At the DFT-r2SCAN level, Nb (Im-3m) shows a cell volume per atom of 18 Å³ per atom. Experimentally, Nb (Im-3m) has a volume of 18.07 Å³/atom (diffraction).
At the DFT-r2SCAN level, Heusler Fe₂VAl shows a cell volume per atom of 11 Å³ per atom.
At the DFT-r2SCAN level, intermetallic Ca₂PdPt₂ (#71) shows a cell volume per atom of 21 Å³ per atom.
According to r²SCAN+U, CaCu₂O₃ (calcium copper oxide) (#65) has a cell volume per atom of 12 Å³ per atom.
According to PBE0, YAgF₄ (yttrium silver fluoride) (#123) has a cell volume per atom of 14 Å³ per atom.
At the DFT-r2SCAN level, intermetallic ScAu₄In (#12) shows a cell volume per atom of 19 Å³ per atom.
According to r²SCAN+rVV10, SrCd2Sb2 (P-3m1) has a cell volume per atom of 30 Å³ per atom. In experiments on SrCd2Sb2 (P-3m1), the volume is 30.04 Å³/atom (diffraction).
At the DFT-PBEsol level, MgTi₄O₈ (magnesium titanium oxide) (#216) shows a cell volume per atom of 11 Å³ per atom.
At the r²SCANh level, Sr3Sn2O7 (Cmcm) shows a cell volume per atom of 14 Å³ per atom. Measurements on it find a volume of 14.12 Å³/atom (diffraction).
According to r²SCAN+U, Au₃V₂O₈ (gold vanadium oxide) (#2) has a cell volume per atom of 14 Å³ per atom.
According to r²SCAN+rVV10, Zr₂Se₂S (#70) has a cell volume per atom of 22 Å³ per atom.
According to DFT-r2SCAN, MgCdTe₂ (magnesium cadmium telluride) (#160) has a cell volume per atom of 34 Å³ per atom.
At the r²SCAN+rVV10 level, LiSb₂Te₄ (#166) shows a cell volume per atom of 30 Å³ per atom.
At the r²SCAN+D4 level, Hg3Br2 (Fdd2) shows a cell volume per atom of 32 Å³ per atom.
At the DFT-HSE06 level, YInO₃ (yttrium indate) (#24) shows a cell volume per atom of 14 Å³ per atom. Experiment gives YInO3 (P63cm) a volume of 13.86 Å³/atom (diffraction).
According to r²SCAN+U, BaNi₂F₆ (barium nickel fluoride) (#162) has a cell volume per atom of 15 Å³ per atom.
At the DFT-r2SCAN level, Na₃GaS₃ (sodium gallium sulfide) (#14) shows a cell volume per atom of 22 Å³ per atom.
At the r²SCAN+rVV10 level, La₄O₄Se₂S (#38) shows a cell volume per atom of 20 Å³ per atom.
According to DFT-r2SCAN, Pb2PtO6 (Pnnm) has a cell volume per atom of 13 Å³ per atom.
At the DFT-r2SCAN level, intermetallic Tm₃Rh₄Cd (#166) shows a cell volume per atom of 18 Å³ per atom.
At the r²SCANh level, HgWO4 (C2/c) shows a cell volume per atom of 14 Å³ per atom. In experiments on it, the volume is 13.47 Å³/atom (295 K, diffraction).
At the HSEsol level, BaBi₂Nb₂O₉ (BBN) (#139) shows a cell volume per atom of 13 Å³ per atom.
According to r²SCAN+rVV10, intermetallic La₄CoIn (#216) has a cell volume per atom of 29 Å³ per atom.
At the DFT-r2SCAN level, Ba₃Ga₂O₆ (barium gallium oxide) (#139) shows a cell volume per atom of 15 Å³ per atom.